Within MACE-MPA-0 (machine-learned potential), tetragonal ordered SnTe0.5S0.5 in #123 (remark: without LO-TO splitting) is found to have a highest Γ-point phonon frequency of 110 1/cm.
TaP in I41md was studied in GGA-PBEsol, where its theoretical density equals 11.38 g cm⁻³, its average nearest-neighbour interatomic distance equals 2.511 angstrom, its lattice constant a equals 3.311 angstrom, its c-axis lattice parameter equals 11.29 angstrom and its P-site bond length averaged over the 6 nearest neighbours equals 2.517 angstrom. In the lab, it shows a density of 10.9 g/cm³ (NbAs type) and a = 3.32, c = 11.34 Å (body-centred tetragonal, non-centrosymmetric, single crystal, 300 K, x-ray diffraction).
Within GGA-PBEsol, Cd6SeTe5 in P3m1 is found to have a theoretical min. direct gap of 0.371 eV.
Within GGA-PBE, orthorhombic Ba3HfO9Ti2 in #38 is found to have a longest Hf–X distance (X = first-shell neighbor) of 2.165 angstrom.
CaPbH4 in P-6m2 was studied in DFT-LDA, where its near-Fermi-level density of states (DOS, window half-width ≈ 0.2 eV) equals 0.059 states/eV per atom.
Within GGA-PBEsol, SnGeSe2 in R-3m (+1% biaxial strain in the (0001) plane, other dimensions held) is found to have an E_strain of 1.769 meV per atom and a ⟨σ∥⟩ (tension positive) of 1.315 GPa.
monoclinic ordered InP0.5As0.5 in #8 was studied in PET-OMat-S (machine-learned potential), where its cell volume per atom equals 28.0 A^3/atom.
Within r²SCAN, cubic GaSe in #225 is found to have a cell volume per atom of 20.4 A^3/atom. As measured, GaSe (P63/mmc) has a volume of 24.24 Å³/atom (diffraction).
Within DFT-LDA, orthorhombic AsIMo in #62 is found to have a cell volume per atom of 22.0 A^3/atom.
Within rev-vdW-DF2, hexagonal AsB2N in #187 is found to have a formation enthalpy of 0.68 eV/atom.
Within AM05, hexagonal Co3GeHf3Si2 in #174 is found to have a near-Fermi-level density of states (DOS, window half-width ≈ 0.2 eV) of 0.671 states/eV per atom.
orthorhombic AlAs2In2P in #44 (+3% [010]/[001] shear strain) was studied in GGA-PBEsol, where its CBM effective mass equals 0.05 m_e.
Within PET-MAD-S 1.6+D3(BJ) (machine-learned potential), Li2TiWF12 in R-3m (-1.5% biaxial strain in the (0001) plane) is found to have an E_strain of 1.167 meV per atom and a ⟨σ∥⟩ (tension positive) of -0.835 GPa.
Within GW (G0W0 from PBEsol), rhombohedral Al2LaO6Y in #155 (biaxial ε∥ = +2.4%, (0001) plane) is found to have a theoretical E_gap of 6.83 eV.
cubic Al2Ta in #225 was studied in GGA-PBE, where its theoretical density equals 6.352 g cm⁻³, its average nearest-neighbour interatomic distance equals 2.712 angstrom, its lattice constant a equals 6.263 angstrom and its Ta-site bond length averaged over the 8 nearest neighbours equals 2.712 angstrom.
cubic Cl6CsHfRb in #216 was studied in GGA-PBE, where its theoretical density equals 3.421 g cm⁻³, its average nearest-neighbour interatomic distance equals 2.747 angstrom, its lattice constant a equals 10.58 angstrom and its Hf-site bond length averaged over the 6 nearest neighbours equals 2.463 angstrom.